First-principles data

Formula & Symmetry & Case & Method & Remark & ΔEf [eV/atom] & expt. \\
\hline
Zr₁.₂₅Ti₃.₇₅Si₃ & P6₃/mcm, #193 & substitutionally disordered alloy & r²SCAN & - & -0.78 & - \\
triclinic B2 Fe2 O5 & P1̄, #2 & - & r2SCAN+U & - & -2.16 & - \\
Li2O & Pnma & - & r²SCAN & - & -1.89 & Li2O (Fm-3m): formation enthalpy = -596 kJ/mol (298 K) \\
Ga0.867P0.133N & P63mc & random alloy & r²SCAN & The cell didn't keep the structure that is given, since its atoms moved up to 1.1 Å from their sites, so its values are those of a distorted form & -0.46 & - \\
monoclinic Co1 Se4 V2 & C2/m, #12 & - & r²SCAN & - & -0.79 & - \\
perovskite YbCrO₃ & - & - & r²SCAN & - & -2.99 & - \\
orthorhombic Al1 B1 Ca1 O4 & Ccc2, #37 & - & r²SCAN & - & -3.14 & - \\
MoS1.487O0.513 & R3m & random alloy & r2SCAN+rVV10 & - & -1.22 & - \\
rhombohedral B6 Ba2 Mn1 O12 & R3̄, #148 & - & r2SCAN+U & - & -2.85 & - \\
Hf2Fe12P7 & P-6 & - & r²SCAN & - & -0.53 & - \\
rhombohedral O12 S3 Y2 & R3̄c, #167 & - & r²SCAN & - & -2.32 & O12 S3 Y2 (phase not stated): formation enthalpy = -3952 kJ/mol (298 K) \\
monoclinic Ca1 Fe1 O6 Si2 & C2/c, #15 & - & r2SCAN+U & - & -2.93 & formation enthalpy = -2840 kJ/mol (298.15 K, critical compilation of experimental data) \\